RbCuNb3Cl9 (P-1): calculated and measured properties

Volume: calculated: r2SCAN meta-GGA 23.28 Å³/atom | experiment: 22.86 Å³/atom (diffraction)